VRu3O8 in #12, pressure: 5 GPa by DFT-PBEsol => theoretical band gap 0.00 eV
Cs2YScSe4 in #164 by DFT-HSE06 => theoretical band gap 2.51 eV
YAu4Hg2 in #139 by MS2 => theoretical band gap 0.00 eV
Pb7Bi2 in #162 by SCAN => theoretical band gap 0.00 eV
O in P42/mnm, at 4.5 GPa by ωB97X => theoretical band gap 8.13 eV
Be3N2 in #194, -1.5% biaxial strain parallel to (0001) by DD-r2SCANH => theoretical band gap 5.46 eV [experiment: Be3N2 (Ia-3): band gap 3.8 eV (film, ellipsometry)]
DyCuNiGe2 in #119, ε_[100] = -3%, uniaxial by DFT-PBEsol => theoretical band gap 0.00 eV
Zr3Se in Cmcm, +4.5% uniaxial strain along [010] by DFT-HSE06 => theoretical band gap 0.00 eV